## Cs2ZrTe3 (C2/m), no spin
DFT-PBE results
enthalpy of formation: -1.0 eV/atom

## gahnite (Al2O4Zn)
r²SCAN, at 300 K with vibrations results
vibrationally corrected r²SCAN volume at 300 K: 9.52 Å³ per atom
experimental value: volume = 9.46 Å³/atom (diffraction)

## BiCuO3 (R3c)
DFT (r2SCAN) results
enthalpy of formation: -0.9 eV/atom

## Co-In-Sn compound Co3In2Sn (P6/mmm, #191)
DFT-PBEsol results
remark: the magnetic order is undecided
largest local moment: 0.57 μ_B
magnetic polarization J: 0.19 T
Fermi-level spin polarization magnitude: 79 %
ferromagnetic stabilization energy relative to the lowest competing magnetic order: 2 meV per magnetic atom

## La-Pt-In compound LaPtIn2 (Cmcm, #63)
DFT-PBE results
magnetic moment per atom: 0.0 μB/atom

## VMoO5 (vanadium molybdenum oxide) (P4/nmm, #129)
DFT-PBE results
largest local moment: 0.49 μ_B
magnetic polarization J: 0.00 T
ferromagnetic stabilization energy relative to the lowest competing magnetic order: -76 meV per magnetic atom
experimental value: VMoO5 (P4/n): ordered moment = 0.41 μB (for V, 2 K, neutron powder diffraction)

## AgMnF3 (silver manganese fluoride) (R-3c, #167), start: HSE06
spin-polarised G0W0@HSE06 (with PBE+U's spin-orbit coupling added) results
E_g (HSE06+G0W0+SOC): 4.75 eV
conduction band edge spin splitting (HSE06+G0W0 with SOC): 0.00 eV

## Ta4Fe5Si3 (Amm2), no spin
DFT-PBE results
calculated energy band gap: 0.0 eV

## Mn2Se3 (R-3m)
DFT (r2SCAN) results
V/N: 22 Å³ per atom

## TlHgCl3 (thallium mercury chloride) (P3_121, #152)
r²SCAN+rVV10 results
density ρ: 5.96 g/cm³
energy above the convex hull of competing phases: 41 meV per atom
atomization energy per atom: 2.39 eV/atom

## LaPt2Si2 (I4/mmm)
DFT-PBE results
V/N: 19 Å³ per atom

## Ag2Te (silver telluride) (P2_1/m, #11)
DFT-PBE results
V/N: 52 Å³ per atom
experimental value: Ag2Te (P21/c): volume = 22.61 Å³/atom (diffraction)